DFT results

With LDA, we obtain for CuAu-type NiPt a density of states within about 0.4 eV of the Fermi level of 1.681 states/eV per atom, a spin polarisation near the Fermi level of -24.43 % and a largest spin moment on one atom of 0.588 μB. Measurements on Ni0.5Pt0.5 (alloy, Fm-3m) find an ordered moment of 0.28 μB (for Ni, magnetic diffuse neutron scattering).
Calculations on FrCdI3 (No. 221) with LDA+SOC yield a density of states within about 0.4 eV of the Fermi level of 0.358 states/eV per atom, a shear modulus (Hill average) of 11.82 GPa, a Young's modulus (Hill average) of 30.95 GPa, an elastic constant C11 of 48.82 GPa, an elastic constant C12 of 16.24 GPa and an elastic constant C44 of 9.51 GPa.